At the r²SCAN+rVV10 level, GaP₂N₃ (space group #63) shows a V/N of 11.0 Å3/atom. At the DFT-PBEsol level, Cu₂ZnTiS₄ (space group #121) shows a m_e* of 1.07 m_0. According to DFT-PBE, corundum-type diindium trioxide (biaxially strained by +1.2% in the (0001) plane) has a m_e* of 0.13 m_0. In the lab, unstrained In2O3 (Ia-3) shows an electron mass of 0.3 m_e (crystalline). According to WC, Fe3Mn6GeSi2 (space group P-3m1) has a density of states within about 0.4 eV of the Fermi energy of 0.963 states/eV per atom, a spin polarisation near the Fermi level of 16.78 % and a maximum site-projected spin moment of 2.131 μB. According to DFT-PBEsol, hexagonal-diamond germanium (space group #194) has a V/N of 22.9 Å3/atom. In the lab, Ge (Fd-3m) shows a volume of 22.64 Å³/atom (298 K, diffraction). At the DFT-r2SCAN level, K₂GeAs₂ (space group #72) shows a V/N of 30.9 Å3/atom. In experiments on K2GeAs2 (Ibam), the volume is 30.58 Å³/atom (diffraction). At the DFT-PBE level, Al₃Ga₄As₇ (space group #160) shows a formation energy of -0.40 eV/atom. According to DFT-r2SCAN, CsRbAgAsCl6 (space group F-43m) has a V/N of 27.9 Å3/atom. At the SevenNet-0 (machine-learned potential) level, TiMo₂SnSe₈ (space group #12) shows a Voigt–Reuss–Hill shear modulus of 12.56 GPa and a Young's modulus (Voigt–Reuss–Hill average) of 33.72 GPa. At the DFT-PBE level, Pb₃Zr₂TiO₉ (space group #38) shows a V/N of 14.3 Å3/atom. According to DFT (LDA), HgZnSSe (space group #156) has a formation energy of -0.48 eV/atom. According to DFT-PBEsol, In₂GaSb₂As (space group #44) (remark: without LO-TO splitting) has a highest Γ-point phonon frequency of 215 cm-1. According to DFT-PBEsol, ZnHfO₃ (space group #161) has a theoretical energy band gap of 3.55 eV. According to HSE06@PBE, Sn₃ZnO₄ (space group #25) has a theoretical energy band gap of 0.99 eV. At the DFT-PBE level, CoPd₃GeSi₃ (space group #6) (biaxially strained by +1% in the (001) plane) shows a V/N of 14.8 Å3/atom. At the DFT-PBE level, W₃Ni (space group #221) (remark: doubtful: it includes the strain energy of another functional's geometry) shows a formation energy of 0.19 eV/atom.